Calculations on LaCuOS [P4/nmm] with HSE06+D3 yield a calculated least direct gap of 2.88 eV. In the lab, it shows a band gap of 3.1 eV.